1. β-SiC, +1% (111) biaxial strain, out-of-plane dimension fixed: HSE06@PBE calculated band gap 2.2 eV; vs experimental value: unstrained SiC (F-43m): band gap 2.3 eV
2. NbSbI (R3m): DFT-LDA calculated band gap 0.0 eV
3. Cd$_{3}$MnAs$_{2}$I$_{2}$ (P3m1), +2% [1-100] uniaxial strain, lateral dimensions fixed: DFT (PBE) calculated band gap 0.0 eV
4. GaAlPBi (Pmm2), on the lattice of GaAlPSb: DFT (PBE) calculated band gap 0.0 eV